Calculated properties

DFT-PBEsol run on vacancy-ordered double perovskite Rb2PtCl6 finished: min. optical phonon freq. at Γ (imag. as negative) = 46.55 cm^-1
PBE+D3(BJ) run on ZnSiN2 (P3m1), +2% biaxial strain in the (10-10) plane finished: average volume per atom = 11 Å³/atom
HSEsol run on TiSiC2 (P-4m2) (remark: doubtful: the step to a band edge, which was taken from another method's bands, may not hold here) finished: calculated band gap = 1.5 eV
DFT-PBE run on 2H-CuInO2 (No. 194) (remark: doubtful: the gap is so narrow that the bands may be inverted) finished: average electron effective mass = 0.47 m₀
DFT-PBEsol run on fluorite-type PtSn2, +3% [111] uniaxial strain finished: phonon contribution to the basal-plane electrical resistivity at room temperature = 12.69 μΩ-cm, phonon-limited resistivity along the c axis at room temperature = 12.68 μΩ-cm, total EPC strength λ = 0.367, electron mean free path at room temperature = 12.36 nm
DFT-PBEsol run on body-centered cubic V, (001) biaxial strain, ε = -1% finished: bulk resistivity at room temperature = 23 μΩ-cm [experimental value: unstrained V (Im-3m): resistivity = 20 μΩ cm (293 K)]
GW (G₀W₀@PBE) run on antifluorite Li2Te (Fm-3m), +1.2% uniaxial strain along [111] finished: calculated band gap = 3.7 eV
DFT-PBEsol run on Al2GaN3 (I4/mmm) finished: density = 5.277 g/cm3, ⟨d_NN⟩ = 2.028 Å, unit-cell edge length a = 2.906 Å, cell parameter along the c axis = 12.35 Å, average distance from the Al site to its 6 nearest neighbors = 2.051 Å
DFT-PBEsol run on Al3P2Sb (No. 119), (001) biaxial strain, ε = +1.6% finished: average electron effective mass = 0.34 m₀
DFT-r2SCAN run on RbAg3Br4 (No. 221) finished: hole effective mass (harmonic mean over directions) = 0.704 m₀
PBE0 run on zircon-type LuVO4 finished: calculated band gap = 5.1 eV [experimental value: band gap = 3.8 eV (single crystal)]
DFT-PBEsol run on hexagonal La2O2S (P-3m1), +2.4% biaxial strain in the (0001) plane finished: average electron effective mass = 0.93 m₀
DFT-r2SCAN run on cubic perovskite CsCaBr3 (No. 221) finished: average volume per atom = 37 Å³/atom
DFT-PBEsol run on GaAlAs2 (No. 166) finished: density = 5.527 g/cm3, ⟨d_NN⟩ = 2.633 Å, unit-cell edge length a = 3.748 Å, cell parameter along the c axis = 18.27 Å, average distance from the As site to its 6 nearest neighbors = 2.646 Å
PET-OMAD-S (machine-learned potential) run on hcp Y (No. 194), at 1 gigapascals finished: bulk modulus = 38 GPa [experimental value: Y (P63/mmc) at ambient pressure: bulk modulus = 41.2 GPa (CRC Handbook value)]
DFT-PBEsol run on cubic K3Sb (Fm-3m) (remark: doubtful) finished: average volume per atom = 36 Å³/atom [experimental value: volume = 38.29 Å³/atom (diffraction)]